Computed values

* BN in Fmm2, -2% uniaxial strain along [010]: rev-vdW-DF2 unit-cell parameter a 2.513 Å, b lattice parameter 6.427 Å, c lattice constant 4.344 Å, mass density 2.350 g/cm³, ⟨dNN⟩ 1.449 Å, distance from nitrogen to the closest atom in its first coordination shell 1.449 Å; vs experiment: unstrained BN (cubic (zincblende), F-43m): density 3.5 g/cm³ (X-ray lattice constant)
* Ho10CoGa3 in #194: PBE unit-cell parameter a 9.447 Å, c lattice constant 9.370 Å
* Zn3Ga2O6 in #160, (0001) biaxial strain, ε = +2%: PBE unit-cell parameter a 3.304 Å, c lattice constant 41.48 Å, mass density 5.483 g/cm³, ⟨dNN⟩ 1.995 Å, distance from gallium to the closest atom in its first coordination shell 1.908 Å, maximum first-shell bond length around gallium 2.129 Å
* Sn2Ge2SSe3 in #6, at 1 GPa: rev-vdW-DF2 unit-cell parameter a 4.404 Å, b lattice parameter 3.965 Å, c lattice constant 11.04 Å, mass density 5.611 g/cm³, ⟨dNN⟩ 2.634 Å, distance from selenium to the closest atom in its first coordination shell 2.590 Å
* As2SiWO8 in #6: rev-vdW-DF2 unit-cell parameter a 4.874 Å, b lattice parameter 6.787 Å, c lattice constant 5.358 Å, mass density 4.592 g/cm³, ⟨dNN⟩ 1.740 Å, β (conventional cell) 92.24 deg
* TaTiCo6Al4 in Pmm2, -1.5% biaxial strain in the (001) plane: PBE unit-cell parameter a 2.904 Å, b lattice parameter 5.733 Å, c lattice constant 8.870 Å, mass density 7.763 g/cm³, ⟨dNN⟩ 2.508 Å, distance from tantalum to the closest atom in its first coordination shell 2.531 Å
* GaAl2BN4 in #156: PBE unit-cell parameter a 3.032 Å, c lattice constant 9.838 Å, mass density 4.040 g/cm³, ⟨dNN⟩ 1.782 Å
* In5PAs2Sb2 in #8, (010) biaxial strain, ε = -3.6%: PBEsol unit-cell parameter a 14.06 Å, b lattice parameter 4.532 Å, c lattice constant 10.37 Å, mass density 5.769 g/cm³, ⟨dNN⟩ 2.599 Å, distance from arsenic to the closest atom in its first coordination shell 2.584 Å
* tetragonal HfO2, at 7.5 GPa: PBE unit-cell parameter a 3.554 Å, c lattice constant 5.129 Å, mass density 10.79 g/cm³, ⟨dNN⟩ 2.061 Å, distance from oxygen to the closest atom in its first coordination shell 2.061 Å, maximum first-shell bond length around oxygen 2.061 Å; vs experiment: HfO2 (phase not stated) at ambient pressure: density 10.01 g/cm³
* AuCuO in Cmme: PBEsol (remark: doubtful) unit-cell parameter a 6.129 Å, b lattice parameter 6.805 Å, mean distance d_avg of the 2 nearest atoms from the Au site 2.038 Å
* CrCS in #31, -0.5% uniaxial deformation along [001]: PBEsol unit-cell parameter a 2.891 Å, b lattice parameter 5.237 Å, c lattice constant 4.251 Å, mass density 4.956 g/cm³, ⟨dNN⟩ 1.798 Å, distance from sulfur to the closest atom in its first coordination shell 1.714 Å
* Fe2Co2PtNi3 in #25: PBE unit-cell parameter a 3.630 Å, b lattice parameter 3.632 Å, c lattice constant 7.181 Å, mass density 10.54 g/cm³, ⟨dNN⟩ 2.513 Å, distance from platinum to the closest atom in its first coordination shell 2.568 Å
* clinoenstatite-type MgGeO3, +3% uniaxial deformation along [001]: PBE unit-cell parameter a 9.693 Å, b lattice parameter 8.973 Å, c lattice constant 5.384 Å, mass density 4.197 g/cm³, ⟨dNN⟩ 1.826 Å, distance from oxygen to the closest atom in its first coordination shell 1.731 Å; vs experiment: MgGeO3 (high clinopyroxene, C2/c): a = 9.59, b = 8.923, c = 5.155 Å (40 K, X-ray powder diffraction, on the paper's own axes); unstrained MgGeO3 (ilmenite, R-3): density 4.97 g/cm³
* ZrN in #194, (0001) biaxial strain, ε = -1%: PBE unit-cell parameter a 3.162 Å, c lattice constant 5.521 Å, mass density 7.311 g/cm³, ⟨dNN⟩ 2.289 Å, distance from nitrogen to the closest atom in its first coordination shell 2.289 Å, maximum first-shell bond length around nitrogen 2.289 Å; vs experiment: unstrained ZrN (rocksalt, Fm-3m): density 7.3 g/cm³ (X-ray density)
* ordered Al0.5In0.5N in #123, at 3 GPa: PBE unit-cell parameter a 3.133 Å, c lattice constant 4.427 Å, mass density 6.490 g/cm³, ⟨dNN⟩ 2.214 Å, mean distance d_avg of the 6 nearest atoms from the Al site 2.215 Å
* In3Na5O4 in #25, +1% uniaxial deformation along [010]: r2SCAN unit-cell parameter a 3.488 Å, b lattice parameter 7.682 Å, c lattice constant 8.007 Å, mass density 4.051 g/cm³, ⟨dNN⟩ 2.244 Å, distance from indium to the closest atom in its first coordination shell 2.136 Å
* TaV4N5 in #166, at 8 GPa: PBEsol unit-cell parameter a 2.909 Å, c lattice constant 35.63 Å, mass density 8.674 g/cm³, ⟨dNN⟩ 2.045 Å
* orthorhombic CoTe2 in #58: rev-vdW-DF2 unit-cell parameter a 5.327 Å, b lattice parameter 6.272 Å, c lattice constant 3.893 Å, mass density 8.022 g/cm³, ⟨dNN⟩ 2.569 Å, minimum Co–neighbor distance d_min 2.569 Å; vs experiment: a = 5.318, b = 6.319 Å (orthorhombic marcasite, single crystal, 293 K, Pnnm setting, single-crystal X-ray diffraction, on the paper's own axes), density 8 g/cm³ (marcasite, from X-ray cell)
* MnAl3BC2 in #194: PBE unit-cell parameter a 3.381 Å, c lattice constant 16.07 Å
* CdHgSeTe in #160, at 3 GPa: PBE unit-cell parameter a 4.452 Å, c lattice constant 21.75 Å, mass density 6.932 g/cm³, ⟨dNN⟩ 2.690 Å, distance from selenium to the closest atom in its first coordination shell 2.654 Å, maximum first-shell bond length around selenium 2.673 Å
* ordered Sr0.5Ca0.5O in #166: PBE unit-cell parameter a 3.544 Å, c lattice constant 17.40 Å, mass density 4.203 g/cm³, ⟨dNN⟩ 2.485 Å, distance from strontium to the closest atom in its first coordination shell 2.555 Å, maximum first-shell bond length around strontium 2.555 Å
* ordered As2S1.5Se1.5 in #8, (100) biaxial strain, ε = -0.75%: PBE+D3(BJ) unit-cell parameter a 13.12 Å, b lattice parameter 3.635 Å, c lattice constant 9.041 Å, mass density 4.899 g/cm³, ⟨dNN⟩ 2.453 Å, distance from arsenic to the closest atom in its first coordination shell 2.304 Å; vs experiment: unstrained As2S1.5Se1.5 (amorphous): density 3.92 g/cm³
* ordered Al0.75Ga0.25As in #215: PBEsol unit-cell parameter a 5.677 Å, mass density 4.087 g/cm³, ⟨dNN⟩ 2.458 Å, distance from gallium to the closest atom in its first coordination shell 2.459 Å, maximum first-shell bond length around gallium 2.459 Å
* In2GaAs2Sb in #164: PBE unit-cell parameter a 3.997 Å, c lattice constant 10.42 Å, mass density 6.575 g/cm³, ⟨dNN⟩ 2.833 Å, distance from gallium to the closest atom in its first coordination shell 2.743 Å, maximum first-shell bond length around gallium 2.743 Å
* ordered Sc0.25In0.75N in #156, (0001) biaxial strain, ε = +1.6%: PBEsol unit-cell parameter a 3.585 Å, c lattice constant 10.98 Å, mass density 6.049 g/cm³, ⟨dNN⟩ 2.139 Å, distance from nitrogen to the closest atom in its first coordination shell 2.083 Å, maximum first-shell bond length around nitrogen 2.179 Å
* In3Ga3S2Se4 in Cm, -3% uniaxial strain along [100]: r2SCAN+D3(BJ) unit-cell parameter a 16.16 Å, b lattice parameter 3.827 Å, c lattice constant 11.97 Å, mass density 5.053 g/cm³, ⟨dNN⟩ 2.471 Å, distance from selenium to the closest atom in its first coordination shell 2.433 Å
* Ga4PbSi in #160, -2% uniaxial deformation along [0001]: PBEsol unit-cell parameter a 3.927 Å, c lattice constant 27.88 Å, mass density 6.878 g/cm³, ⟨dNN⟩ 2.680 Å, distance from silicon to the closest atom in its first coordination shell 2.583 Å, maximum first-shell bond length around silicon 2.654 Å
* L10 AuCu: PBEsol (remark: doubtful) unit-cell parameter a 2.824 Å; vs experiment: a = 2.8, c = 3.67 Å (diffraction)
* BaSrHf2O6 in #225, (111) biaxial strain, ε = +1%: PBE unit-cell parameter a 8.407 Å, mass density 7.579 g/cm³, ⟨dNN⟩ 2.272 Å, distance from hafnium to the closest atom in its first coordination shell 2.102 Å, maximum first-shell bond length around hafnium 2.102 Å, out-of-plane strain normal to (111) -0.733 %
* Pb6SSe3Te2 in #6, -1.5% uniaxial deformation along [001]: PBEsol unit-cell parameter a 7.617 Å, b lattice parameter 4.393 Å, c lattice constant 10.55 Å, mass density 8.316 g/cm³, ⟨dNN⟩ 3.045 Å, distance from selenium to the closest atom in its first coordination shell 3.038 Å
* PbBi6Te10 in #166, (0001) biaxial strain, ε = -2.25%: PBE+D3(BJ) unit-cell parameter a 4.303 Å, c lattice constant 104.3 Å, mass density 8.153 g/cm³, ⟨dNN⟩ 3.093 Å, distance from tellurium to the closest atom in its first coordination shell 3.045 Å, maximum first-shell bond length around tellurium 3.225 Å; vs experiment: unstrained PbBi6Te10 (trigonal, R-3m): a = 4.406, c = 102.54 Å
* MgHgF3 in #221: PBEsol unit-cell parameter a 3.991 Å, mass density 7.364 g/cm³, ⟨dNN⟩ 2.161 Å